At the PBEsol level, AuCu3-type Pd3Sc shows a density of states within about 0.2 eV of the Fermi level of 0.637 states/eV per atom, a mean Fermi velocity of 3.758 10⁵ m/s, a Drude plasma energy (mean over directions) of 4.826 eV and a resistivity times mean free path, ρλ (mean over directions) of 11.18 10⁻¹⁶ Ω m².
At the LDA level, AlTi2C MAX phase (+2% biaxial strain in (0001), no Poisson relaxation) shows a density of states within about 0.2 eV of the Fermi level of 0.327 states/eV per atom, an energy relative to the unstrained cell of 12.20 meV/atom and a mean in-plane stress, positive in tension of 7.362 GPa.
At the LDA level, AlIrRhTi [P4mm] shows a density of states within about 0.2 eV of the Fermi level of 0.793 states/eV per atom and a mean Fermi velocity of 3.055 10⁵ m/s.
According to r2SCAN, Y2C [R-3m] has a density of states within about 0.2 eV of the Fermi level of 0.772 states/eV per atom, a mean Fermi velocity of 2.290 10⁵ m/s, a Drude plasma energy (mean over directions) of 2.307 eV, a Drude plasma energy (in the basal plane) of 2.647 eV, a Drude plasma energy (along c) of 1.400 eV and a resistivity times mean free path, ρλ (mean over directions) of 21.57 10⁻¹⁶ Ω m².
According to PBE+SOC, ordered Ta0.25Nb0.75 [P4/mmm] (keeping the TaMo3 lattice) has a density of states within about 0.2 eV of the Fermi level of 1.299 states/eV per atom and a mean Fermi velocity of 5.112 10⁵ m/s.
According to PBE, A15 Ta3Au [Pm-3n] has a density of states within about 0.2 eV of the Fermi level of 1.450 states/eV per atom.
At the PW91 level, ZnNaSb [P4/nmm] (+2% biaxial strain parallel to (001)) shows a density of states within about 0.2 eV of the Fermi level of 0.135 states/eV per atom.
At the r2SCAN level, MoZrSi2 [R-3m] (keeping the ZrTaSi2 lattice) shows a density of states within about 0.2 eV of the Fermi level of 0.591 states/eV per atom, a mean Fermi velocity of 3.518 10⁵ m/s, a shear modulus (Hill average) of 49.33 GPa, a Young's modulus (Hill average) of 130.3 GPa, an elastic constant C11 of 189.7 GPa and an elastic constant C12 of 76.54 GPa.
At the PBEsol level, PtCu2Ni [F-43m] shows a density of states within about 0.2 eV of the Fermi level of 0.983 states/eV per atom, a mean Fermi velocity of 2.241 10⁵ m/s, a spin polarisation near the Fermi level of -41.10 %, a largest spin moment on one atom of 0.356 μB, a Drude plasma energy (mean over directions) of 4.243 eV and a resistivity times mean free path, ρλ (mean over directions) of 10.54 10⁻¹⁶ Ω m².
At the PBEsol level, WVSi [F-43m] shows a density of states within about 0.2 eV of the Fermi level of 0.858 states/eV per atom, a mean Fermi velocity of 3.025 10⁵ m/s, a spin polarisation near the Fermi level of -3.40 %, a shear modulus (Hill average) of 8.36 GPa, a Young's modulus (Hill average) of 24.67 GPa and an elastic constant C11 of 167.5 GPa.
According to LDA, hexagonal HfB2 (under an applied pressure of 10 GPa) has a density of states within about 0.2 eV of the Fermi level of 0.096 states/eV per atom, a shear modulus (Hill average) of 286.9 GPa, a Young's modulus (Hill average) of 661.1 GPa, an elastic constant C11 of 708.8 GPa, an elastic constant C12 of 95.19 GPa and an elastic constant C13 of 172.9 GPa. Experimentally, HfB2 (P6/mmm) at ambient pressure has a Young's modulus of 500 GPa (298 K). Experimentally, HfB2 (hexagonal, P6/mmm) at ambient pressure has a shear modulus of 236 GPa (average shear modulus).
According to LAK, AuCu2 [Fd-3m] has a density of states within about 0.2 eV of the Fermi level of 0.306 states/eV per atom.
At the PBEsol level, anti-rutile Ti2N (+2.4% strain along the [110] axis, no transverse cell relaxation) shows a density of states within about 0.2 eV of the Fermi level of 0.489 states/eV per atom, a Drude plasma energy (mean over directions) of 3.764 eV, a resistivity times mean free path, ρλ (mean over directions) of 13.00 10⁻¹⁶ Ω m², an energy relative to the unstrained cell of 8.660 meV/atom and a uniaxial stress, positive in tension of 9.299 GPa.
According to r2SCAN+SOC, Pt2Si [I4/mmm] has a density of states within about 0.2 eV of the Fermi level of 0.254 states/eV per atom and a mean Fermi velocity of 9.906 10⁵ m/s.
At the LDA level, CuAgI2 [I4/mcm] shows a density of states within about 0.2 eV of the Fermi level of 0.551 states/eV per atom.
According to r2SCAN, TiHfCN [P4/mmm] has a density of states within about 0.2 eV of the Fermi level of 0.277 states/eV per atom, a mean Fermi velocity of 7.121 10⁵ m/s, a shear modulus (Hill average) of 202.6 GPa, a Young's modulus (Hill average) of 485.9 GPa, an elastic constant C11 of 553.6 GPa and an elastic constant C12 of 165.2 GPa.
At the PBEsol level, Cu2LaSi2 [I4/mmm] shows a density of states within about 0.2 eV of the Fermi level of 0.287 states/eV per atom.
At the PW91 level, AlCu2Ru [Fm-3m] (keeping the ZrCu2Al lattice) shows a density of states within about 0.2 eV of the Fermi level of 0.738 states/eV per atom and a mean Fermi velocity of 3.298 10⁵ m/s.
At the LDA level, AgAuI2 [I4/mcm] (on the lattice of AgTlI2) shows a density of states within about 0.2 eV of the Fermi level of 0.850 states/eV per atom.
At the PBEsol level, gamma AlTi (+3% biaxial strain parallel to (001)) shows a density of states within about 0.2 eV of the Fermi level of 0.925 states/eV per atom, a mean Fermi velocity of 3.626 10⁵ m/s, a Drude plasma energy (mean over directions) of 4.760 eV, a Drude plasma energy (in the basal plane) of 4.961 eV, a Drude plasma energy (along c) of 4.329 eV and a resistivity times mean free path, ρλ (mean over directions) of 8.886 10⁻¹⁶ Ω m².
According to PW91, WNbC [Pmn2_1] has a density of states within about 0.2 eV of the Fermi level of 0.443 states/eV per atom.
According to PW91, Al3CuAg [P3m1] has a density of states within about 0.2 eV of the Fermi level of 0.343 states/eV per atom.
According to MS2, WSi [Pm-3m] (keeping the RuSi lattice) has a density of states within about 0.2 eV of the Fermi level of 0.943 states/eV per atom and a mean Fermi velocity of 5.361 10⁵ m/s.
According to BLYP, BaIr2P2 [I4/mmm] has a density of states within about 0.2 eV of the Fermi level of 0.545 states/eV per atom.
According to WC, WTaSi [P3m1] (keeping the TaNbSi lattice) has a density of states within about 0.2 eV of the Fermi level of 0.542 states/eV per atom and a mean Fermi velocity of 5.824 10⁵ m/s.
At the PBEsol level, rhombohedral Sb (+1% biaxial strain parallel to (0001)) (remark: doubtful) shows a density of states within about 0.2 eV of the Fermi level of 0.076 states/eV per atom, a Drude plasma energy (mean over directions) of 2.689 eV, a Drude plasma energy (in the basal plane) of 2.966 eV, a resistivity times mean free path, ρλ (mean over directions) of 64.63 10⁻¹⁶ Ω m² and a resistivity times mean free path, ρλ (in the basal plane) of 56.18 10⁻¹⁶ Ω m².
At the BLYP level, A15 Mo3Ga [Pm-3n] shows a density of states within about 0.2 eV of the Fermi level of 0.517 states/eV per atom.
According to LDA (VWN)+SOC, Heusler InNi2Zr [Fm-3m] has a density of states within about 0.2 eV of the Fermi level of 0.801 states/eV per atom and a mean Fermi velocity of 3.383 10⁵ m/s.
At the PBE level, rutile-type OsO2 (-3% biaxial strain parallel to (110)) shows a density of states within about 0.2 eV of the Fermi level of 0.566 states/eV per atom, an energy relative to the unstrained cell of 49.96 meV/atom and a mean in-plane stress, positive in tension of -25.22 GPa.
At the PBEsol level, rock-salt NbC [Fm-3m] (+1.5% uniaxial strain along [001], other dimensions held) shows a density of states within about 0.2 eV of the Fermi level of 0.368 states/eV per atom, a mean Fermi velocity of 8.071 10⁵ m/s, a Drude plasma energy (mean over directions) of 7.490 eV, a Drude plasma energy (in the basal plane) of 7.527 eV, a Drude plasma energy (along c) of 7.415 eV and a resistivity times mean free path, ρλ (mean over directions) of 7.150 10⁻¹⁶ Ω m².
At the PBEsol level, ordered MoAs0.5P0.5 [P-6m2] (keeping the Ta2AsP lattice) shows a density of states within about 0.2 eV of the Fermi level of 0.487 states/eV per atom, a mean Fermi velocity of 5.242 10⁵ m/s, a Drude plasma energy (mean over directions) of 4.940 eV, a Drude plasma energy (in the basal plane) of 4.548 eV, a Drude plasma energy (along c) of 5.644 eV and a resistivity times mean free path, ρλ (mean over directions) of 11.74 10⁻¹⁶ Ω m².
At the r2SCAN level, In [I4/mmm] shows a density of states within about 0.2 eV of the Fermi level of 0.427 states/eV per atom, a mean Fermi velocity of 15.77 10⁵ m/s, a Drude plasma energy (mean over directions) of 10.90 eV, a Drude plasma energy (in the basal plane) of 11.15 eV, a Drude plasma energy (along c) of 10.40 eV and a resistivity times mean free path, ρλ (mean over directions) of 7.029 10⁻¹⁶ Ω m². Experimentally, In (I4/mmm) has a plasma energy of 10.9 eV (unrestricted Drude plus two-Lorentz fit).